C4H12Br4CuN2 [C2/c], at 3 GPa | rVV10 | net magnetization: 0.0 μ_B/atom
IrF4 [Fdd2] | hybrid DFT (HSE06) | net magnetization: 0.2 μ_B/atom
Ni₃Pt₇ [C2/m], antiferromagnetic order between adjacent (010) planes | BEEF-vdW | net magnetization: 0.0 μ_B/atom
Pb3ZrTiRuO9 [Amm2], +1.2% biaxial strain in the (100) plane | DFT (PBEsol) | net magnetization: 0.1 μ_B/atom
V4Cd5O12 [C2/c] | DFT (LDA) | net magnetization: 0.3 μ_B/atom
cubic perovskite CaO₃V | r²SCAN+SOC (remark: doubtful: the smearing may have much effect on the result) | net magnetization: 0.2 μ_B/atom
AgCo₂Cu₃ [P4/mmm], at the lattice parameters of Pt₂AgCu₃ | DFT (PBEsol) | net magnetization: 0.6 μ_B/atom
Cu₄Ti₅W [P4/mmm], at the lattice parameters of Ti₅WRu₄ | DFT (r2SCAN) | net magnetization: 0.3 μ_B/atom
ordered Hf₀.₅Zr₀.₅Fe₂ [F4̄3m] | optB88-vdW | net magnetization: 1.1 μ_B/atom
GaMn₄Nb₄Ni₄Si₃ [P4̄3m] | hybrid DFT (HSE06) (remark: doubtful) | net magnetization: 0.7 μ_B/atom
BNi₄ [R3̄m] | DFT (LDA) | net magnetization: 0.1 μ_B/atom
MgO₃V [Cmcm], -3% (010) biaxial strain, out-of-plane dimension fixed | rSCAN | net magnetization: 0.2 μ_B/atom
Cr₂PdTe₆ [P3̄1m], uniaxial ε_[112̄0] = +1%, ε⊥ = 0 | OFR2 | net magnetization: 0.6 μ_B/atom
FeCoPdNi [P2/m], -0.5% biaxial strain in the (001) plane | AM05 | net magnetization: 1.4 μ_B/atom [experimental value: unstrained Fe0.25Co0.25Ni0.25Pd0.25 (alloy, Fm-3m): saturation moment per atom = 1.478 μB (magnetization isotherm at 50 K)]
Co₅MgV₄ [P4/mmm] | WC | net magnetization: 0.7 μ_B/atom
Al₃Ir₂Mn [P4/mmm], -1.2% biaxial strain parallel to (110) | vdW-DF-cx | net magnetization: 0.3 μ_B/atom
C₂₀H₁₆Br₄FeS₈Se₈ [P1̄], -2.4% biaxial strain parallel to (010) | SCAN+rVV10 | net magnetization: 0.1 μ_B/atom
C₄H₁₆Cl₄FeN₂ [P2₁/c], at 2 GPa | HSE06+D3(BJ) | net magnetization: 0.1 μ_B/atom
CoIrPtTi [F4̄3m] | PBEsol+SOC | net magnetization: 0.3 μ_B/atom
CrFe₅Pt [R3m], at the lattice parameters of CrFe₅Ni | DFT (PBEsol) | net magnetization: 0.2 μ_B/atom
S₆Se₄Sn₄V [P3m1] | DFT (LDA) | net magnetization: 0.1 μ_B/atom
CuMnO2 [P-1], -1% uniaxial strain along [100] | mBJ | net magnetization: 0.0 μ_B/atom
Ag₄CoCu₃ [P3m1], +1.5% (101̄0) biaxial strain, out-of-plane dimension fixed | DFT (r2SCAN) | net magnetization: 0.2 μ_B/atom
Co₃Hf₂Ni₄ [C2/m] | WC | net magnetization: 0.4 μ_B/atom
CoFeSi [Pnma], at 2.5 GPa | DFT (PBEsol) | net magnetization: 0.2 μ_B/atom
AlFe₇ [I4/mmm], +1.2% biaxial strain parallel to (001) | DFT (PBEsol) | net magnetization: 1.8 μ_B/atom
Ge₂NpRh₂ [I4/mmm] | rVV10 | net magnetization: 0.9 μ_B/atom
Co₂FeGa₂Ir₂Zn [P4mm] | hybrid DFT (HSE06) | net magnetization: 0.8 μ_B/atom
MnO₆Sr₂W [P2₁/c], +1.6% biaxial strain parallel to (100) | DFT (r2SCAN) (remark: not the ground state) | net magnetization: 0.5 μ_B/atom
CoGaRhTi [F4̄3m] | DFT (PBEsol) (remark: not the ground state) | net magnetization: 0.2 μ_B/atom
Ba₂Mn₃O₂Sb₂ [I4/mmm] | WC | net magnetization: 1.0 μ_B/atom
CoO₆Pb₂Sb [Fm3̄m] | PBEsol+SOC (remark: doubtful: the cells may be in different spin or electronic states, so their differences needn't come from the stated change) | net magnetization: 0.4 μ_B/atom